DFT results

ordered ScSn0.5Ge0.5SbTe4 in Pm was studied in r²SCAN+rVV10, where its CBM effective mass equals 0.30 m_0.
Within HSE06+D3(BJ), Zr2TiSe3Te3 in P3m1 (remark: doubtful) is found to have a DOS within ~0.4 eV of E_F of 0.190 states/eV per atom.
A lead dopant on an indium site in InNb3 in Pm-3n (1 out of 8) was studied in MS2, where its DOS within ~0.4 eV of E_F equals 1.268 states/eV per atom.
Within HSE06 hybrid DFT, the Pb2HgBr4 (001) surface in C2/m (film 21.7 angstroms in thickness) is found to have a theoretical band-gap energy of 2.57 eV.
the barium carbide (010) surface in C2/c (film 9.4 angstroms in thickness) was studied in mBEEF, where its IP equals 4.40 eV.
A neutral tellurium vacancy (site 1 of 2) in a sheet of copper aluminum ditelluride (36-atom supercell, referenced to the pure elements) was studied in PET-OMat-S (machine-learned potential), where its ΔE_f equals 1.39 eV.
Ga substituting for In (site 2 of 2) in CoIn in P6/mmm (1 in 18) was studied in MACE-MPA-0 (machine-learned potential), where its energy of substitution equals -0.46 eV.
Experiment gives undoped CdGeP2 (I-42d) a band gap of 1.8 eV. Within r²SCAN+rVV10, a sulfur dopant on a phosphorus site in cadmium germanium phosphide chalcopyrite (1 out of 16) is found to have a theoretical max. energy gap near E_F of 0.911 eV and a theoretical highest occupied to lowest unoccupied eigenvalue gap of 0.000 eV.
Within r2SCAN meta-GGA, ZrNbSe4 in P2/m is found to have a DOS within ~0.2 eV of E_F of 0.428 states/eV per atom.
Within HSE03+SOC, the BiZrY (100) surface in I4/mmm (film 8.5 angstroms in thickness) is found to have a workfunction of 3.65 eV.
A platinum dopant on a copper site in ZnCuNiTi in F-43m (1 out of 8) was studied in HSE06 hybrid DFT, where its energy of substitution equals -1.93 eV.
the Ga2In2N3As (11-20) surface in P3m1 (film 3.5 angstroms in thickness) was studied in DFT (PBEsol), where its IP equals 5.47 eV.
Within HISS, an arsenic dopant on a germanium site in Cu2Au3Ge in P4/mmm (1 out of 4) (remark: doubtful: it relaxed to a cell whose proportions differ from the given one's by over 8%) is found to have a DOS within ~0.4 eV of E_F of 0.246 states/eV per atom.
A platinum dopant on a palladium site in PbPdTh in F-43m (1 out of 8) was studied in B3PW91, where its theoretical max. energy gap near E_F equals 0.872 eV and its theoretical highest occupied to lowest unoccupied eigenvalue gap equals 0.872 eV.
A nickel dopant on a bismuth site (site 2 of 2) in bismuth tantalate in P-1 (25% Ni-doped) was studied in TASK, where its total spin magnetic moment of the cell equals 0.997 μB and its largest single-site spin moment (m_max) equals 0.811 μB.
Within r²SCAN+D3(BJ)-ATM, a niobium dopant on an indium site (site 2 of 2) in monoclinic indium vanadate in C2/m (1 out of 4) is found to have an energy of substitution of -1.99 eV.
A thin (100)-oriented layer of NiRb2H4 (thickness t ≈ 9 Å (ordered-cell indices), Cl substitution at the outermost H sites) was studied in HSE12, where its IP equals 6.33 eV.
AgSbGa2S5 in P3m1 was studied in PET-OMat-S+D3(BJ) (machine-learned potential), where its lowest zone-center optical phonon frequency (negative if imaginary) equals 11.43 cm-1.
A neutral Mo vacancy (next to 3 S and 3 Se) in Mo3ReS4Se4 in Imm2 (24-atom cell, from the pure elements) was studied in rVV10, where its ΔE_f equals 4.68 eV.
Within OFR2, a tellurium dopant on a bromine site in HfCl2Br2 in P2/c (1 out of 12) (remark: doubtful: it includes the strain energy of another functional's geometry) is found to have an energy of substitution of 2.78 eV.
The (110) surface of Zr3Pd5 in P4/mmm (7.3 Å film) was studied in r2SCAN meta-GGA, where its DOS within ~0.2 eV of E_F equals 0.625 states/eV per atom.
TlWO4 in Cmmm was studied in r2SCAN meta-GGA, where its unit-cell edge length a equals 7.325 angstrom, its unit cell dimension b equals 7.460 angstrom, its c-axis length equals 3.067 angstrom, its mass per unit volume equals 8.963 g/cm3, its mean NN distance equals 1.992 angstrom and its average distance from W to its 6 nearest neighbors equals 1.951 angstrom.
A neutral yttrium antisite on the zirconium site in Cu9Zr2Y in R-3m (36-atom host supercell) was studied in DFT (PBEsol), where its DOS within ~0.4 eV of E_F equals 0.728 states/eV per atom.
Within DFT-LDA, a chlorine dopant on a nitrogen site (site 5 of 7) in NbZr3Hf3N7 in Cm (1 out of 21) is found to have a DOS within ~0.4 eV of E_F of 0.344 states/eV per atom.